Q: What does rVV10 give for Ni2Se (space group Cmcm, no. 63)?
A: The volume per atom is 16.0 Å³ per atom.

Task: estimate the GFN1-xTB (tight binding) result for altaite (PbTe).
Answer: volume per atom 30.2 Å³ per atom
As measured, it has a volume of 33.60 Å³/atom (diffraction).

Q: What does MACE-MPA-0+D3(BJ) (machine-learned potential) give for Al2Te2S3 (space group C2/m)?
A: The volume per atom is 27.4 Å³ per atom.

Q: What does DFT-PBEsol give for VCrB2 (space group Amm2, no. 38) (+2.25% biaxial strain in the (001) plane)?
A: The volume per atom is 8.8 Å³ per atom.

Q: What does DFT-PBEsol give for Y2C electride (space group R-3m)?
A: The volume per atom is 22.3 Å³ per atom.
In the lab, Y2C (R-3m) shows a volume of 22.71 Å³/atom (diffraction).

Task: estimate the DFT-PBEsol result for Sn3HgZn3S7 (space group R3m, no. 160).
Answer: volume per atom 24.9 Å³ per atom

Q: What does DFT-HSE06 give for TaW2Mo8 (space group C2/m)?
A: The volume per atom is 15.7 Å³ per atom.

Task: estimate the DFT-HSE06 result for InAl6P7 (space group R3m, no. 160) (-1% uniaxial strain along [11-20]).
Answer: volume per atom 21.0 Å³ per atom